First-principles data

| Crystal | Symmetry | System | Functional | Remark | V/N [Å3/atom] | lab value |
|---|---|---|---|---|---|---|
| hafnium ruthenium boride (HfRu2B2) | I4/mmm | under an applied pressure of 12 GPa | HSE | - | 11.5 | - |
| sodium aluminum bismuth hydride (NaAlBiH) | P63mc | - | HSE | - | 23.6 | - |
| cobalt carbide (Co2C) | Pnnm | under uniaxial strain of -2.4% in the [100] direction | r²SCAN | - | 8.8 | unstrained Co2C (Pnnm): volume = 9.38 Å³/atom (diffraction) |
| HgTe | F-43m | +1% uniaxial strain along [111] | LDA | - | 33.3 | unstrained HgTe (F-43m): volume = 33.70 Å³/atom (diffraction) |
| Cd2Be2SSe3 | Amm2 | - | GGA-PBEsol | - | 21.2 | - |
| Al4NPAs2 | Pm | - | GGA-PBEsol | - | 18.5 | - |
| titanium palladium germanide (TiPdGe) | F-43m | -0.75% equibiaxial strain in (110) | GGA-PBEsol | - | 16.8 | unstrained TiPdGe (P-62m): volume = 15.52 Å³/atom (293 K, diffraction) |
| tin telluride (SnTe) | R-3m | - | r2SCAN+rVV10 | - | 33.6 | SnTe (Fm-3m): volume = 31.11 Å³/atom (diffraction) |
| cobalt nickel germanide (Co2NiGe2) | R3m | - | r²SCAN | - | 11.8 | - |
| Cs2SnCl4I2 | I4/mmm | - | LDA | - | 32.2 | - |
| aluminum oxide (Al2O3) | P63/mmc | - | PET-MAD-S 1.6 (machine-learned potential) | - | 9.1 | Al2O3 (R-3c): volume = 8.50 Å³/atom (diffraction) |
| iron tantalum selenide (FeTaSe3) | P21/m | - | r2SCAN+D3(BJ) | not the ground state | 21.9 | - |
| NaScAg2Cl6 | R3 | +1.5% biaxial strain in the (0001) plane | PET-OMAD-S (machine-learned potential) | - | 23.5 | - |
| Ga2SiTe | I-42d | under uniaxial strain of +2% in the [001] direction | PET-OMAD-S (machine-learned potential) | - | 25.5 | - |
| AlInGaBAs4 | Pm | - | HSE | - | 21.6 | - |
| Pt-Al compound PtAl4 | I4/mmm | - | EAM (force field) | - | 15.8 | - |
| Sr6SnPbNF | F-43m | - | HSE | - | 28.8 | - |
| yttrium hafnium nitride (Y2HfN3) | C2/m | - | r²SCAN | - | 13.4 | - |
| ordered In0.25Al0.75Sb | Pmm2 | under uniaxial strain of +1.6% in the [100] direction | vdW-DF2 | - | 34.2 | - |
| titanium niobium aluminum carbide (TiNb2AlC2) | P63/mmc | - | r²SCAN | - | 13.1 | - |
| ordered Mg0.6Cd0.4Se | R-3m | - | r²SCAN | - | 21.5 | - |
| gold tin antimonide (AuSnSb) | P3m1 | under an applied pressure of 3 GPa | r²SCAN | - | 23.9 | - |
| beta-Sn | - | +0.8% equibiaxial strain in (100) | GGA-PBEsol | - | 27.0 | unstrained Sn (I41/amd): volume = 27.06 Å³/atom (298 K, diffraction) |
| mercury indium selenide (HgIn2Se4) | P-42m | - | HSE | - | 29.6 | HgIn2Se4 (I-4): volume = 28.00 Å³/atom (diffraction) |
| rutile TiO2 | P42/mnm | - | MS-B86bl | - | 10.7 | volume = 10.41 Å³/atom (diffraction) |
| GaAlB3N5 | R3m | +1.5% biaxial strain in the (0001) plane | r²SCAN | - | 8.1 | - |
| K2Zn2STe2 | C2/m | - | r²SCAN | - | 29.8 | - |
| GaBAs2 | P3m1 | +1.2% equibiaxial strain in (0001) | SCAN | - | 18.3 | - |
| Rh2Ge | P-62m | - | PET-OMAD-S (machine-learned potential) | - | 14.1 | Rh2Ge (Pnma): volume = 13.73 Å³/atom (diffraction) |
| Ba2Sr2As2O | I4/mmm | - | GGA-PBEsol | - | 28.7 | - |
| ordered Mg0.5Zn0.5Se | R-3m | -2.4% equibiaxial strain in (10-10) | SCAN+rVV10 | - | 18.9 | - |
| Mn-Co compound MnCo4 | I4/m | - | MACE-MPA-0 (machine-learned potential) | - | 11.2 | - |